Task: estimate the DFT-r2SCAN result for monoclinic InGaO₃ (Cm) (remark: doubtful).
Answer: hole conductivity effective mass (directional harmonic mean) 4.452 m0

Task: estimate the GFN1-xTB (tight binding) result for monoclinic ordered Si₀.₅Ge₀.₅ (Cm) (+3.6% biaxial strain in the (001) plane, other dimensions held).
Answer: calculated minimum direct band gap 0.497 eV

Experimentally, unstrained Ag3Sb (Pmmn) has a volume of 19.03 Å³/atom (diffraction).
Q: What does PET-MAD-S 1.6 (machine-learned potential) give for Ag3Sb (Pmmn) (+1% biaxial strain in the (010) plane)?
A: The volume per atom is 19.5 Å³ per atom.

Task: estimate the LAK result for hexagonal WSe₃ (P6/mmm).
Answer: calculated energy gap 0.00 eV

Q: What does MACE-MPA-0 (machine-learned potential) give for monoclinic ordered Sn₀.₅Si₀.₅O₂ (Pc) (+1% biaxial strain in the (001) plane)?
A: The strain energy E_s is 0.778 meV per atom and the mean in-plane stress σ_∥ (positive = tensile) is 0.759 GPa.

Q: What does PET-OMAD-S+D3(BJ) (machine-learned potential) give for a 2D sheet of PtSe₂ (remark: without LO-TO splitting)?
A: The highest-frequency Γ mode without LO–TO splitting is 240 cm-1.

Task: estimate the DFT-r2SCAN result for tetragonal VTiCN (P4/mmm) (-2% uniaxial strain along [001]).
Answer: D(E) averaged from about 0.2 eV below to about 0.2 eV above E_F 0.503 states/eV per atom and mean Fermi speed 5.185 10⁵ m/s

Task: estimate the DFT-r2SCAN result for orthorhombic Cs₂Pb₂Br₅I (Cmmm).
Answer: calculated minimum direct band gap 1.905 eV